Calculated properties

With r²SCAN+D3(BJ), we obtain for NbPtS2Se2 (No. 6) (at 1 GPa) a longest center-to-vertex distance in the Pt coordination polyhedron of 2.567 Å and a (V − V0)/V0 of -2.691 %. Calculations on ZnSnSb2 (I-42d) (+1.5% uniaxial strain along [100]) with PBEsol yield a ΔE vs. the undeformed cell of 0.895 meV/atom and a tension-positive uniaxial stress of 0.662 GPa. With r²SCAN, we obtain for CoNiS3 (No. 148) a mean atomic volume of 14.3 Å³/atom. Calculations on Rh3Co5 (Pmm2) with PBEsol (remark: doubtful) yield an average DOS within approximately ±0.2 eV of the Fermi level of 1.291 states/eV per atom. Calculations on TiWS2Se2 (No. 164) (+0.5% biaxial strain in the (0001) plane) with rVV10 yield a mean atomic volume of 20.7 Å³/atom. With PBEsol, we obtain for Ag5HCl4 (No. 139) (on the lattice of Na5HCl4) an average distance from each atom to its closest neighbor of 2.388 Å and an Ag-site bond length averaged over the 6 nearest neighbours of 2.762 Å. Calculations on WAlO4 (No. 12) (+2% biaxial strain in the (100) plane) with GLLB-SC yield a calculated Eg of 1.93 eV. Calculations on ordered CuBS1.5Se0.5 (No. 1) with HSE06 yield a mean atomic volume of 14.8 Å³/atom. Calculations on alpha-magnesium pyrovanadate (No. 14) (-1% uniaxial strain along [010]) with LDA yield a calculated Eg (direct) of 3.170 eV. Calculations on Ca2YS3 (No. 164) with MACE-MPA-0 (machine-learned potential) yield a single-crystal elastic constant C44 of 55.27 GPa, a Poisson's ratio (Voigt–Reuss–Hill average) of 0.222, a longitudinal wave velocity of the polycrystalline aggregate of 6.213 km s⁻¹, a polycrystalline transverse sound velocity of 3.713 km s⁻¹ and a θD^el of 433.5 K. With r²SCAN+rVV10, we obtain for Al4N2PSb (No. 8) a ρ of 3.684 g/cm³, an average distance from each atom to its closest neighbor of 2.002 Å, an a-axis length of 12.36 Å, a unit-cell edge length b of 3.369 Å, a c of 6.386 Å and a lattice angle β of the conventional cell of 101.9 °. In the lab, unstrained CoB (Pnma) shows a volume of 7.86 Å³/atom (diffraction). Calculations on cobalt monoboride (No. 141) (+0.5% biaxial strain in the (001) plane) with r²SCAN yield a mean atomic volume of 7.7 Å³/atom. Calculations on Al5Sn3 (No. 123) with optB88-vdW yield an average DOS within approximately ±0.2 eV of the Fermi level of 0.482 states/eV per atom. Calculations on ZnSc2SnO6 (No. 146) (on the lattice of ZnIn2SnO6) with HSE06+BSE (remark: doubtful: differences from other cells or methods may come from unequal k-meshes, smearings or other settings) yield an optical constant n at 589 nm of 2.134. With r²SCAN, we obtain for ordered In0.5Ga0.5Bi (No. 12) (+2.4% biaxial strain in the (001) plane, other dimensions held) a calculated Eg of 0.00 eV. Calculations on MgPd2Zn (Fm-3m) with HSE06 yield an average DOS within approximately ±0.2 eV of the Fermi level of 0.358 states/eV per atom and an average vF of 8.401 10⁵ m/s. With SG4, we obtain for MoIr3Al2 (No. 123) an incompressibility of 281 GPa. Calculations on C28H10F8Te4 (No. 14) with PBE0-1/3 yield a calculated Eg (direct) of 3.022 eV. With rev-vdW-DF2, we obtain for ordered SnSe0.5Te0.5 (No. 31) a mean atomic volume of 29.9 Å³/atom. With LMBJ, we obtain for SrBiPO6 (No. 149) (remark: doubtful) a directional harmonic mean hole mass ⟨1/mh*⟩⁻¹ of 6.329 m₀. With PBEsol, we obtain for Au5NiSb (No. 123) (remark: without LO-TO splitting) a maximum zone-center phonon frequency (no LO-TO splitting) of 163 cm-1. As measured, LaMnGe (P4/nmm) has an ordered moment of 2.41 μB (for Mn, 280 K, neutron powder diffraction). Calculations on LaMnGe (No. 59) (spins 90° spiral) with AM05 yield an average DOS within approximately ±0.4 eV of the Fermi level of 1.012 states/eV per atom, a highest spin magnetic moment among all atomic sites of 2.642 μ_B and a ΔE vs. the calculation with initially parallel spins of -19.59 meV per Mn atom. Calculations on ordered MgPbP1.5As0.5 (No. 5) (on the lattice of Mg2Sn2P3As) with HSE06 yield a θD^el of 245.9 K. Calculations on Sc5InN6 (P4/mmm) with HSEsol yield a calculated Eg (direct) of 1.087 eV.